DFT results

TaTi3Si8 [#25]; DFT (PBEsol); density of states within about 0.4 eV of the Fermi level 0.336 states/eV per atom
PtMn [#123]; DFT (r2SCAN); density of states within about 0.4 eV of the Fermi level 0.357 states/eV per atom; largest spin moment on one atom 3.995 μB [experiment: ordered moment 4.3 μB (powder, for Mn, 295 K, neutron diffraction)]
CoPt [#194], moments aligned ferromagnetically; DFT-LDA; density of states within about 0.4 eV of the Fermi level 1.168 states/eV per atom; spin polarisation near the Fermi level -58.50 %; largest spin moment on one atom 1.846 μB [experiment: CoPt (CuAuI type, P4/mmm): ordered moment 1.6 μB (for Co, atomically ordered)]
TaMo3S6Se2 [#44], ε_[100] = +2%, uniaxial; r²SCAN+D3(BJ) (remark: doubtful); density of states within about 0.4 eV of the Fermi level 0.222 states/eV per atom
Ni8Ge3Si [Pmm2]; DFT-LDA; density of states within about 0.4 eV of the Fermi level 0.559 states/eV per atom
ordered Hf0.5Zr0.5N [#129]; DFT-LDA; density of states within about 0.4 eV of the Fermi level 0.306 states/eV per atom
EuBi3 [#123], using the EuSn3 cell parameters; DFT (r2SCAN); density of states within about 0.4 eV of the Fermi level 0.721 states/eV per atom; largest spin moment on one atom 6.844 μB
B2 MnZn [Pm-3m], -1.6% biaxial strain in the (001) plane; DFT (r2SCAN); density of states within about 0.4 eV of the Fermi level 0.391 states/eV per atom; largest spin moment on one atom 3.819 μB; energy relative to the unstrained cell 0.063 meV/atom; mean in-plane stress, positive in tension -0.210 GPa [experiment: unstrained Mn0.50Zn0.50 (alloy, β1, CsCl type, Pm-3m): ordered moment 3.4 μB (for Mn, canted, total Mn moment, neutron diffraction)]
Zr3CN2 [#164]; DFT (PBEsol); density of states within about 0.4 eV of the Fermi level 0.291 states/eV per atom; energy relative to the C2/m order with 44% unlike pairs 8.787 meV/atom
KCo2Zn9 [#191], 9 GPa; LAK; density of states within about 0.4 eV of the Fermi level 0.604 states/eV per atom
Fe2PtNi9 [P4/mmm]; DFT (PBE); density of states within about 0.4 eV of the Fermi level 1.020 states/eV per atom; spin polarisation near the Fermi level -49.29 %; largest spin moment on one atom 2.823 μB
gamma′-Fe4N [#221], ferromagnetic (111) sheets with alternating magnetization; rSCAN; density of states within about 0.4 eV of the Fermi level 0.857 states/eV per atom; largest spin moment on one atom 3.125 μB [experiment: Fe4N (E2_1 cubic, Pm-3m): ordered moment 2.01 μB (for Fe, 3c site)]
Ru2CoIrSi8 [R3m]; PW91; density of states within about 0.4 eV of the Fermi level 0.416 states/eV per atom
MnO2 [#205], moments aligned ferromagnetically; DFT (PBE); density of states within about 0.4 eV of the Fermi level 0.251 states/eV per atom; spin polarisation near the Fermi level 24.58 %; largest spin moment on one atom 2.632 μB [experiment: MnO2 (rutile, P42/mnm): ordered moment 2.34 μB (for Mn, neutron scattering)]
pyrite-type PdS2 [Pa-3]; DFT (PBEsol); density of states within about 0.4 eV of the Fermi level 0.560 states/eV per atom
Fe3CoPt4Ni4 [#25], +2% strain along [100], no Poisson relaxation; DFT (PBEsol); density of states within about 0.4 eV of the Fermi level 0.918 states/eV per atom; spin polarisation near the Fermi level -52.99 %; largest spin moment on one atom 3.084 μB
HfNi6Ge3Si3 [#187], -2.25% equibiaxial strain in (0001), other strain components zero; DFT (PBEsol); density of states within about 0.4 eV of the Fermi level 0.559 states/eV per atom; energy relative to the unstrained cell 18.06 meV/atom; mean in-plane stress, positive in tension -10.36 GPa
Ru2Co2Cu3Al7 [P4mm], at 12 GPa; DFT (PBE); density of states within about 0.4 eV of the Fermi level 0.376 states/eV per atom; spin polarisation near the Fermi level 0.29 %
WO2 [#63]; DFT (PBE); density of states within about 0.4 eV of the Fermi level 0.867 states/eV per atom
Ba4Bi3 [#220], using the Sr4Bi3 cell parameters; DFT-LDA (remark: doubtful: the average over energy may be far from the value at the Fermi level itself, and can even change the other way); density of states within about 0.4 eV of the Fermi level 0.561 states/eV per atom
TaWSe4 [#59], ε_[001] = -1%, uniaxial; DFT (PBEsol); density of states within about 0.4 eV of the Fermi level 0.446 states/eV per atom
MnFe2CoNi8 [#25], ε_[010] = +1.2%, uniaxial; DFT (PBE); density of states within about 0.4 eV of the Fermi level 0.843 states/eV per atom; spin polarisation near the Fermi level -37.76 %; largest spin moment on one atom 3.292 μB; energy relative to the unstrained cell 0.850 meV/atom; uniaxial stress, positive in tension 2.127 GPa
VCo2NiSi2 [#26], +0.8% equibiaxial strain in (001); DFT-LDA; density of states within about 0.4 eV of the Fermi level 0.972 states/eV per atom; spin polarisation near the Fermi level 13.86 %; largest spin moment on one atom 0.992 μB
ZrTi3Si8 [C222]; DFT (PBE); density of states within about 0.4 eV of the Fermi level 0.356 states/eV per atom
BaCuIrAs2 [#119]; DFT-LDA; density of states within about 0.4 eV of the Fermi level 0.639 states/eV per atom
WFeCo2P2 [#26], -4.5% equibiaxial strain in (001); DFT (PBE); density of states within about 0.4 eV of the Fermi level 0.687 states/eV per atom; spin polarisation near the Fermi level -11.34 %; largest spin moment on one atom 1.984 μB; mean in-plane stress, positive in tension -18.74 GPa
AuCuSn2 [#164]; RPBE; density of states within about 0.4 eV of the Fermi level 0.355 states/eV per atom
SnSi2 [#156], -2.4% equibiaxial strain in (0001); DFT (PBE); density of states within about 0.4 eV of the Fermi level 0.204 states/eV per atom; mean in-plane stress, positive in tension -3.498 GPa
filled skutterudite LaRu4P12; optB88-vdW (remark: doubtful); density of states within about 0.4 eV of the Fermi level 0.190 states/eV per atom
TlTi5S8 [#12], -2.4% equibiaxial strain in (001); GFN1-xTB (tight binding); density of states within about 0.4 eV of the Fermi level 2.093 states/eV per atom; energy relative to the unstrained cell 5.174 meV/atom; mean in-plane stress, positive in tension -2.455 GPa
Mo3NbS4Se4 [P3m1]; optB88-vdW (remark: doubtful); density of states within about 0.4 eV of the Fermi level 0.208 states/eV per atom
Li9Sn4 [#194], +1.6% equibiaxial strain in (0001), other strain components zero; DFT (PBE); density of states within about 0.4 eV of the Fermi level 0.238 states/eV per atom; energy relative to the unstrained cell 2.127 meV/atom; mean in-plane stress, positive in tension 1.260 GPa